{"formula": "AgLiClBr", "sg": "P3m1, #156", "xc": "PBE+D3(BJ)", "lowest zone-center optical phonon frequency (negative if imaginary) [cm⁻¹]": 25.95}
{"formula": "CsPbIClBr", "sg": "Pmmm, #47", "case": "sheared by +3% between the [010] and [100] axes", "xc": "MACE-MPA-0 (machine-learned potential)", "energy relative to the unstrained structure [meV per atom]": 0.789, "shear stress σs [GPa]": 0.189}
{"formula": "Ge2BiSb3S8", "sg": "Cm, #8", "xc": "LDA", "remark": "doubtful: it includes the strain energy of another functional's geometry", "E_f [eV/atom]": -0.32}
{"formula": "cubic SrTiO3", "sg": "Pm-3m, #221", "xc": "PBE", "average volume per atom [Å³ per atom]": 12.3, "lab value": "volume = 11.91 Å³/atom (diffraction)"}
{"formula": "Rb3Ge3Br2ClI6", "sg": "Cm, #8", "case": "under biaxial strain of +0.75% in the (001) plane", "xc": "HSE06@PBE", "calculated electronic band gap [eV]": 0.94}
{"formula": "NaCl-type ZrAs", "xc": "PBE", "DOS within ~0.2 eV of EF [states/eV per atom]": 0.521, "avg. Fermi velocity vF [10⁵ m/s]": 7.109, "ΔE relative to P63/mmc [meV per atom]": 69.94}
{"formula": "MnFeAs", "sg": "P-62m, #189", "case": "under biaxial strain of +2% in the (0001) plane", "xc": "WC", "calculated electronic band gap [eV]": 0.00}
{"formula": "Bi2TiAlO6", "sg": "Amm2, #38", "case": "uniaxially strained by +1% along [010]", "xc": "PBEsol", "DOS within ~0.2 eV of EF [states/eV per atom]": 0.367, "near-EF spin polarization [%]": 41.07, "maximum site-projected spin moment [μB]": 0.368, "energy relative to the unstrained structure [meV per atom]": 0.631, "σ (uniaxial, tension positive) [GPa]": 1.914}
{"formula": "cubic perovskite PbSnO3", "sg": "Pm-3m, #221", "xc": "revPBE", "calculated electronic band gap [eV]": 1.42, "lab value": "PbSnO3 (Fd-3m): band gap = 2.8 eV (powder, UV-vis diffuse reflectance)"}
{"formula": "ordered Ge0.125Si0.875", "sg": "Amm2, #38", "case": "(100) plane strained biaxially by +1%, remaining dimensions unchanged", "xc": "PBE0", "calculated electronic band gap [eV]": 1.77}
{"formula": "ZrPtS4", "sg": "P2/m", "case": "-3% biaxial strain in the (100) plane", "xc": "PBE+D3(BJ)", "unit-cell edge length a [Å]": 5.746, "unit cell dimension b [Å]": 3.501, "lattice parameter c [Å]": 5.653, "density ρ [g/cc]": 6.064, "mean nearest-neighbor separation [Å]": 2.441, "d_min(S–first shell) [Å]": 2.410}
{"formula": "HgZn4S5", "sg": "R3m", "case": "+2.4% shear strain between [0001] and [11-20]", "xc": "PBE", "reciprocal of the direction-averaged inverse hole effective mass [m0]": 0.457, "energy relative to the unstrained structure [meV per atom]": 0.808, "shear stress σs [GPa]": 0.510}